Simulation summary

Task: estimate the GGA-PBEsol result for stannite-type SnHgCu<sub>2</sub>S<sub>4</sub> (+0.75% biaxial strain in the (001) plane).
Answer: V/N 20.9 Å³/atom

Task: estimate the rVV10 result for 1T-SnS<sub>2</sub> (+1.5% shear strain between [0001] and [11-20]) (remark: without LO-TO splitting).
Answer: top zone-centre optical mode 313 1/cm
Experimentally, unstrained SnS2 (P-3m1) has a highest zone-centre phonon of 339 cm⁻¹ (single crystal, room-temperature far-infrared reflectivity).